{"compound": "Nb₂Pd₃Se₈", "space_group": "#55", "system": "-2% isotropic strain within the (001) plane", "method": "r2SCAN", "lattice constant a [Å]": 10.79, "lattice constant b [Å]": 15.08, "lattice constant c [Å]": 3.611, "density [g/cm³]": 6.426, "mean distance to the nearest neighbour [Å]": 2.476, "shortest distance from Se to its first shell of neighbours [Å]": 2.429}
{"compound": "La₂NiO₆Ti", "space_group": "#225", "method": "MACE-MPA-0 (machine-learned potential)", "volume [Å³/atom]": 12.2}
{"compound": "BiScO3", "space_group": "R3c", "system": "on the lattice of BiFeO3", "method": "HSE06", "theoretical band gap [eV]": 4.10}
{"compound": "Li₃N", "space_group": "#191", "system": "+2% isotropic strain within the (0001) plane", "experimental value": "unstrained Li3N (P6/mmm): volume 11.36 Å³/atom (diffraction)", "method": "PBEsol", "volume [Å³/atom]": 11.3}
{"compound": "F₃O₄PSn₃", "space_group": "#146", "system": "+1% biaxial strain in (0001), no Poisson relaxation", "method": "PBE", "remark": "doubtful", "hole mass (harmonic mean over directions) [m_e]": 4.423}
{"compound": "Li₂O₆SbTa", "space_group": "#148", "method": "PBEsol", "remark": "without LO-TO splitting", "top optical phonon [cm-1]": 849}
{"compound": "GeNi₃PtSi₃", "space_group": "#6", "system": "+1% isotropic strain within the (001) plane", "method": "MACE-MPA-0 (machine-learned potential)", "energy relative to the unstrained cell [meV/atom]": 1.785, "mean in-plane stress, positive in tension [GPa]": 2.115}
{"compound": "SSeW", "space_group": "#164", "method": "rev-vdW-DF2", "energy of formation [eV/atom]": -0.75}
{"compound": "m-O₂Zr", "experimental value": "volume 11.73 Å³/atom (298 K, diffraction)", "method": "PBE", "volume [Å³/atom]": 12.0}
{"compound": "GeO₇Sc₂Si", "space_group": "#8", "system": "+2.4% isotropic strain within the (010) plane", "method": "HSE06", "theoretical smallest direct gap [eV]": 6.423}
{"compound": "rutile O₂Sn", "space_group": "#136", "system": "+1% isotropic strain within the (110) plane", "experimental value": "unstrained O2Sn (P42/mnm): volume 11.92 Å³/atom (diffraction)", "method": "PBEsol", "volume [Å³/atom]": 12.3}
{"compound": "Rh2O3(III)-type In₂O₃", "system": "sheared by +0.75% between the [100] and [001] axes", "experimental value": "unstrained In2O3 (Ia-3): band gap 2.6 eV", "method": "PBEsol", "theoretical smallest direct gap [eV]": 1.036}
{"compound": "O₄TaY", "space_group": "#115", "experimental value": "O4TaY (P2/c): volume 12.21 Å³/atom (diffraction)", "method": "MACE-MPA-0+D3(BJ) (machine-learned potential)", "volume [Å³/atom]": 11.4}
{"compound": "GaO₆SbSr₂", "space_group": "#124", "method": "PBEsol", "volume [Å³/atom]": 12.3}
{"compound": "rock-salt AsGa", "method": "PBEsol+SOC", "density of states within about 0.2 eV of the Fermi level [states/eV per atom]": 0.537, "mean Fermi velocity [10⁵ m/s]": 9.317}
{"compound": "Au₂Cu₂In₃Sn", "space_group": "#25", "method": "PBE", "volume [Å³/atom]": 20.4}
{"compound": "Ba₂O₆SnTi", "space_group": "#123", "system": "uniaxial [100] strain of +3%", "method": "revPBE", "mean electron mass [m_e]": 0.29}
{"compound": "AgCu2In", "space_group": "F-43m", "system": "at 6 GPa", "method": "PBEsol", "volume [Å³/atom]": 14.4}
{"compound": "Al₄Co₂Ti", "space_group": "#8", "system": "under uniaxial strain of -2.25% in the [001] direction, other dimensions fixed", "method": "LDA", "density of states within about 0.2 eV of the Fermi level [states/eV per atom]": 0.608, "energy relative to the unstrained cell [meV/atom]": 5.123, "uniaxial stress, positive in tension [GPa]": -5.999}
{"compound": "OSn₆", "space_group": "#163", "method": "r2SCAN", "density of states within about 0.4 eV of the Fermi level [states/eV per atom]": 0.452}
{"compound": "AlAsGaSb", "space_group": "#25", "method": "HSE06@PBE", "remark": "doubtful: the step to a band edge, which was taken from another method's bands, may not hold here", "theoretical band gap [eV]": 0.70}
{"compound": "O₈P₂Zn₃", "space_group": "#15", "system": "uniaxial [001] strain of +2.4%", "method": "HSE06@PBE", "theoretical smallest direct gap [eV]": 5.282}
{"compound": "vacancy-ordered double perovskite Cl₆Cs₂Sn", "experimental value": "volume 30.77 Å³/atom (diffraction)", "method": "PBEsol", "volume [Å³/atom]": 30.6}
{"compound": "InScSTe2", "system": "sheet, -2% biaxial strain in its plane", "method": "LDA", "remark": "doubtful", "electron affinity [eV]": 4.73}
{"compound": "TiPtTe4", "space_group": "P2/m", "method": "PBEsol", "remark": "doubtful: it includes the strain energy of another functional's geometry", "energy of formation [eV/atom]": -0.45}
{"compound": "LaNiO₄Sc", "space_group": "#107", "system": "external pressure of 6 GPa", "method": "PBEsol", "change in volume [%]": -3.333}
{"compound": "O₆PbSc₂Zr", "space_group": "#14", "method": "PBE", "remark": "doubtful", "hole mass (harmonic mean over directions) [m_e]": 2.550}
{"compound": "AgBi₂In", "space_group": "#71", "method": "MACE-MPA-0 (machine-learned potential)", "remark": "doubtful: it relaxed to a cell whose proportions differ from the given one's by over 8%", "volume [Å³/atom]": 28.7}
{"compound": "AlAs₂B", "space_group": "#156", "method": "PBE", "volume [Å³/atom]": 18.5}
{"compound": "Ga5As4Sb", "space_group": "Cm", "system": "+3% uniaxial strain along [010]", "method": "PBEsol", "lattice constant a [Å]": 13.49, "lattice constant b [Å]": 4.215, "lattice constant c [Å]": 9.947, "density [g/cm³]": 5.234, "mean distance to the nearest neighbour [Å]": 2.482, "shortest distance from Sb to its first shell of neighbours [Å]": 2.614}
{"compound": "ordered Mg₀.₂Zn₀.₈O", "space_group": "#119", "system": "under uniaxial strain of -2.25% in the [001] direction, other dimensions fixed", "method": "r2SCAN", "energy relative to the unstrained cell [meV/atom]": 3.251, "uniaxial stress, positive in tension [GPa]": -3.797}
{"compound": "rock-salt NY", "system": "uniaxial [110] strain of +1.6%", "experimental value": "unstrained NY (Fm-3m): volume 14.65 Å³/atom (diffraction)", "method": "PBE", "volume [Å³/atom]": 14.8}